| Crystal | Space group | Case | Theory | Remark | Result | lab value |
|---|---|---|---|---|---|---|
| Hf6NbSn2 | P31m | neutral Hf vacancy (11-fold site), 27-atom cell | PBEsol | - | density of states within about 0.4 eV of the Fermi level 0.863 states/eV per atom | - |
| La4GaSb(100) slab | C2/c, #15 | 8.2 Å film | PBEsol | - | surface energy 1.05 J/m2 | - |
| Ag2Cr2SnS6(110) slab | C2/m, #12 | 10.3 Å film | HSE06 | - | electron affinity 4.60 eV | - |
| Fe2Al(001) slab | I4_1/amd, #141 | 5.6 Å film | LDA | doubtful: it includes the strain energy of another functional's geometry | surface energy 2.15 J/m2 | - |
| AgCuIn2S4(100) slab | I-42m, #121 | 14.1 Å film | HSE06 | - | surface energy 0.92 J/m2 | - |
| Ni2B | Fm-3m, #225 | - | PBEsol | - | volume 9.2 Å³/atom | Ni2B (I4/mcm): volume = 8.82 Å³/atom (diffraction) |
| RuO3 | P6_322, #182 | - | HSE03 | - | density of states within about 0.4 eV of the Fermi level 0.351 states/eV per atom | - |
| ZrTi2Co6P6 | Fmmm, #69 | - | PBEsol | doubtful: it relaxed to a cell whose proportions differ from the given one's by over 8% | theoretical band gap 0.00 eV | - |
| LiCl2 | P-1 | (100) surface, 7.0 Å film | BLYP+D3 | - | electron affinity 4.07 eV | - |
| ZrIrNiAl(110) slab | F-43m, #216 | 8.8 Å film | r²SCAN | - | mean distance to the nearest neighbour 2.599 Å; distance between the film's outermost nuclei 6.866 Å; shortest distance between two atoms 2.525 Å | - |
| Cd8MgSnS2Te4Se4 | P2/m | - | PET-OMat-S (machine-learned potential) | - | elastic Debye temperature 216.8 K | - |
| TiCoAl(110) slab | Cmcm, #63 | 10.9 Å film | LDA | - | density of states within about 0.2 eV of the Fermi level 0.959 states/eV per atom | - |